MACE-MPA-0 (machine-learned potential) predicts that bcc indium has a volume per atom of 27.5 Å3/atom. In experiments on In (I4/mmm), the volume is 26.14 Å³/atom (diffraction).